DFT results

antifluorite K2Te was studied in GGA-PBE, where its calculated bandgap energy equals 2.3 eV.

Within GGA-PBEsol, rutile-type IrO2 ((001) biaxial strain, ε = -2.4%) is found to have a (001) out-of-plane strain of 1.522 %.

Within PET-OMat-S (machine-learned potential), cubic perovskite CaNaF3 is found to have a volume of 17 A^3/atom.

Within r²SCAN, Sc2SeN (P4/mmm) (remark: doubtful: it includes the strain energy of another functional's geometry) is found to have an enthalpy of mixing ΔH_mix from the Fm-3m end members ScSe and ScN of 537.4 meV per atom.

tetragonal IrRuWTi (P4mm, #99) was studied in MACE-MPA-0 (machine-learned potential), where its single-crystal elastic constant C44 equals 109.2 GPa, its Poisson's ratio (Voigt–Reuss–Hill average) equals 0.381, its longitudinal sound speed in the polycrystalline material equals 4.484 km s⁻¹, its transverse sound velocity v_t of the polycrystalline aggregate equals 1.969 km s⁻¹ and its elastic Debye temperature θ_D equals 268.3 K.

In experiments on AlRh (Pm-3m), the density is 8.1 g/cm³ (X-ray) and a = 2.99 Å (CsCl type). Within GGA-PBEsol, CsCl-type AlRh is found to have a mass density of 8.215 g/cm3, an average nearest-neighbor distance of 2.574 Å, a unit cell dimension a of 2.972 Å and an average distance between Rh and its 8 nearest neighbours of 2.574 Å.

In experiments on unstrained MgPd (Pm-3m), the volume is 15.19 Å³/atom (diffraction). CsCl-type MgPd (Pm-3m) (-1% biaxial strain in the (001) plane) was studied in EAM (force field), where its volume equals 18 A^3/atom.

Experiment gives BP (F-43m) at ambient pressure a band gap of 2.0 eV (300 K). cubic BP (at p = 10 GPa) was studied in GW (G0W0@PBE), where its calculated bandgap energy equals 1.9 eV.

hcp Mg (P63/mmc, #194) was studied in PBE+D3, where its DOS within ~0.2 eV of E_F equals 0.420 states/eV per atom, its unscreened plasma energy averaged over polarisation directions equals 7.704 eV, its bare in-plane plasma frequency ω_p,ab equals 7.526 eV, its intraband plasma energy for polarisation parallel to the c axis equals 8.048 eV, its ρ_0λ averaged over transport directions equals 9.542 10⁻¹⁶ Ω m² and its resistivity–mean free path product in the basal plane equals 9.840 10⁻¹⁶ Ω m².

Within GGA-PBE, antifluorite Rb2Te (Fm-3m) (-1% uniaxial strain along [001]) is found to have a volume of 53 A^3/atom.

Measurements on unstrained CdTe (cubic, F-43m) find an electron mass of 0.096 m_e. Within GGA-PBEsol, cubic CdTe ((001) biaxial strain, ε = +2.4%) is found to have an effective mass of electrons of 0.05 m₀.

In experiments on La2O3 (C-form, Ia-3), the optical gap is 5.6 eV (film, onset of strong absorption, UV absorption edge). hexagonal La2O3 (uniaxial strain ∥ [0001]: -1.2%) was studied in PBE0@PBE, where its calculated min. direct gap equals 6.563 eV.